Simulation summary

Within r2SCAN+D3(BJ), AlGaTe2 [Cm] (+3% biaxial (001) strain at constant perpendicular cell length) is found to have a computed smallest direct gap of 0.935 eV.
tetradymite-type Bi2Te2Se [R-3m] (-0.75% uniaxial strain along [1-100]) was studied in HSE06+D3, where its average lateral strain equals 0.183 %.
Mg2OS [I-42d] was studied in SCAN, where its computed band gap equals 3.23 eV.
Within HSE06, Sc3Ga2N5 [I-4m2] is found to have a volume per atom of 13.2 Å³/atom.
Mg2Y6N [Fm-3m] (biaxial ε_∥ = -2.4%, (001) plane) was studied in r2SCAN+SOC, where its average DOS within approximately ±0.2 eV of the Fermi level equals 0.859 states/eV per atom, its strain-induced change in total energy equals 10.67 meV/atom and its mean in-plane stress (negative in compression) equals -2.633 GPa.
Ag2B2SSe3 [C2] (ordering with C2 symmetry, 33% of pairs unlike) was studied in r2SCAN, where its formation enthalpy equals -0.18 eV atom⁻¹.
NbSnPtS6 [P3m1] (at p = 4 GPa) was studied in rev-vdW-DF2, where its volume per atom equals 18.7 Å³/atom.
Co2Ni3Pd3 [P2/m] (+1% uniaxial strain along [010]) was studied in SevenNet-l3i5 (machine-learned potential), where its volume per atom equals 12.7 Å³/atom.
Within HSE06, In3AlP2Sb2 [Amm2] is found to have a computed band gap of 0.70 eV.
Within BEEF-vdW, Na2ZnBr4 [Cmmm] is found to have a volume per atom of 29.3 Å³/atom. Experiment gives Na2ZnBr4 (Pnma) a volume of 29.81 Å³/atom (diffraction).
Ta4CoW5 [P4/mmm] was studied in PET-OMat-S (machine-learned potential), where its volume per atom equals 16.4 Å³/atom.
S [C2/c] was studied in rev-vdW-DF2, where its m_e* equals 1.30 mₑ.
Within r2SCAN, Cu6SnMoS8 [F-43m] (+3.6% [110]/[001] shear strain) is found to have a m_e* of 0.22 mₑ.
Within HLE17, Sc2GaAlN4 [P4mm] (remark: doubtful) is found to have a m_e* of 0.34 mₑ.
MnGe4S5 [I4] (AFM, alternating (001) planes) was studied in CAM-B3LYP, where its computed band gap equals 3.55 eV.
YbIrIn5 [P4/mmm] was studied in v2-sregTM, where its average DOS within approximately ±0.2 eV of the Fermi level equals 0.360 states/eV per atom.